KInTe2 [R-3m] by DFT-HSE06 → calculated minimum direct energy gap 1.32 eV, calculated band gap including spin-orbit coupling 0.79 eV
ZnAl2O4 spinel by DFT-HSE06 → calculated minimum direct energy gap 5.99 eV
orthorhombic Ca3AsN by DFT-HSE06 → calculated minimum direct energy gap 1.68 eV
monoclinic Y2WO6 by DFT-HSE06 → calculated minimum direct energy gap 4.89 eV
SrCu2GeSe4 [Ama2] by DFT-HSE06 → calculated minimum direct energy gap 1.86 eV
LiPtAsS2 [P2_1] by DFT-HSE06 → calculated minimum direct energy gap 2.74 eV
Sr2Ag2SeSF2 [P4mm] by DFT-HSE06 → calculated minimum direct energy gap 2.12 eV, calculated band gap including spin-orbit coupling 2.05 eV, mass per unit volume 5.70 g/cm³, decomposition energy (negative if stable) 5 meV atom⁻¹
KScSeS [R3m] by DFT-HSE06 → calculated minimum direct energy gap 3.28 eV, calculated band gap including spin-orbit coupling 2.29 eV
Tl2ZnO2 [Ibam] by DFT-HSE06 → calculated minimum direct energy gap 1.07 eV, calculated band gap including spin-orbit coupling 0.92 eV
HgZn2Si8P2 [P-3m1] by DFT-HSE06 → calculated minimum direct energy gap 1.55 eV
WMoTe4 [Pnma] by DFT-HSE06 → calculated minimum direct energy gap 1.15 eV, calculated band gap including spin-orbit coupling 0.96 eV
vacancy-ordered double perovskite Cs2PtI6 by DFT-HSE06 → calculated minimum direct energy gap 1.36 eV; vs measured: band gap = 1.3 eV (powder, experimental gap)